Task: estimate the LDA (VWN) result for intermetallic LuIrAl (P-62m) (-3.6% (0001) biaxial strain).
Answer: theoretical band gap 0.00 eV

Q: What does HSE give for yttrium nickel aluminum silicide (Y2NiAl4Si2) (I4/mmm) (remark: doubtful: it includes the strain energy of another functional's geometry)?
A: The formation energy is -0.69 eV per atom.

Task: estimate the OFR2 result for intermetallic Ta2FeZn (P4/mmm).
Answer: density of states within about 0.2 eV of the Fermi level 0.762 states/eV per atom and mean Fermi velocity 3.176 10⁵ m/s

Q: What does rev-vdW-DF2 give for manganese platinum selenide (MnPtSe4) (C2/m)?
A: The formation energy is -0.39 eV per atom.

Task: estimate the r²SCAN result for ordered Ta0.5Nb0.5Pt2 (P-3m1).
Answer: density of states within about 0.4 eV of the Fermi level 1.022 states/eV per atom

Q: What does r²SCAN+D3(BJ)-ATM give for C4H2N4S4 (C2/c) (at 3 GPa)?
A: The volume is 12.5 Å³ per atom.
As measured, C4H2N4S4 (C2/c) at ambient pressure has a volume of 15.05 Å³/atom (291 K, diffraction).

Task: estimate the GGA-PBEsol result for cadmium tin zinc selenide (Cd2Sn2ZnSe5) (R3m) (P = 1.5 GPa).
Answer: density of states within about 0.2 eV of the Fermi level 0.115 states/eV per atom

Task: estimate the GGA-PBEsol result for NaSr2Ca2B3N6 (Fmmm).
Answer: static dielectric constant 14.5

Task: estimate the GGA-PBEsol result for intermetallic MnPd3Ni4 (I4/mmm).
Answer: density 10.24 g/cm³, mean distance to the nearest neighbour 2.570 Å, lattice constant a 3.696 Å, lattice constant c 14.46 Å and mean distance from the Mn site to its 12 nearest neighbours 2.581 Å

Q: What does TM give for LiLuS2 (R-3m) (-4.5% biaxial strain in the (0001) plane, other dimensions held)?
A: The hole mass (harmonic mean over directions) is 0.519 m_e, the energy relative to the unstrained cell is 49.33 meV/atom and the mean in-plane stress, positive in tension is -9.472 GPa.

Q: What does WC give for In7Bi3As2Sb2 (R3m) (remark: doubtful: it includes the strain energy of another functional's geometry)?
A: The formation energy is -0.03 eV per atom.

Q: What does r²SCAN give for HfZr7B4N4 (Cm)?
A: The volume is 12.8 Å³ per atom.

Q: What does evGW0@r²SCAN give for lanthanum yttrium aluminum oxide (LaYAl2O6) (P4/mmm)?
A: The theoretical band gap is 4.96 eV.

Q: What does r²SCAN+D3(BJ)-ATM give for intermetallic CaMg5AlGa (C2/c)?
A: The density of states within about 0.4 eV of the Fermi level is 0.346 states/eV per atom.

Q: What does HSE06+D3 give for fcc Ar?
A: The onset of strong absorption (10 per μm) is 10.72 eV, the reflectance at 589 nm is 1.731 %, the refractive index at 589 nm is 1.303, the extinction coefficient at 589 nm is 0.000, the refractive index at 193 nm is 1.347 and the extinction coefficient at 193 nm is 0.000.
As measured, it has a refractive index of 1.29 (solid, at 488 nm, 60 K).

Task: estimate the r²SCAN result for W2V2STe7 (P3m1).
Answer: density of states within about 0.4 eV of the Fermi level 0.219 states/eV per atom, spin polarisation near the Fermi level 0.42 % and largest spin moment on one atom 1.180 μB

Task: estimate the HSEsol result for NbMoC2 (P-6m2).
Answer: density of states within about 0.2 eV of the Fermi level 0.375 states/eV per atom, mean Fermi velocity 4.579 10⁵ m/s, shear modulus (Hill average) 185.4 GPa, Young's modulus (Hill average) 473.1 GPa, elastic constant C11 572.1 GPa and elastic constant C12 258.5 GPa

Q: What does GGA-PBE give for intermetallic Nd6Ni2In (Immm)?
A: The formation energy is -0.27 eV per atom.

Task: estimate the r²SCAN result for CoAg2Sb8 (P-1) (on the lattice of CoNi2Sb8).
Answer: density of states within about 0.4 eV of the Fermi level 0.403 states/eV per atom

Q: What does MACE-MPA-0 (machine-learned potential) give for intermetallic Mo4Co3Pt3 (P3m1)?
A: The volume is 14.3 Å³ per atom.

Task: estimate the r²SCAN result for cobalt platinum germanide (Co3PtGe4) (C2/m) (lattice fixed to that of Co3NiGe4).
Answer: mean distance to the nearest neighbour 2.367 Å and mean distance from the Pt site to its 10 nearest neighbours 2.544 Å

Task: estimate the HSEsol result for HfCdGa2 (P4/mmm) (on the lattice of HfZnGa2).
Answer: theoretical band gap 0.00 eV

Q: What does r²SCAN give for Al4B3P3As4 (R3m) (uniaxial strain ∥ [0001]: -0.75%)?
A: The hole mass (harmonic mean over directions) is 0.294 m_e, the energy relative to the unstrained cell is 0.709 meV/atom and the uniaxial stress, positive in tension is -1.675 GPa.

Q: What does HSE give for tantalum boride (Ta2B) (I4/mcm) (+4.5% (001) biaxial strain)?
A: The theoretical band gap is 0.00 eV.
Experiment gives unstrained Ta2B (C16 (Al2Cu type), I4/mcm) a band gap of 0 eV (a metal, no gap).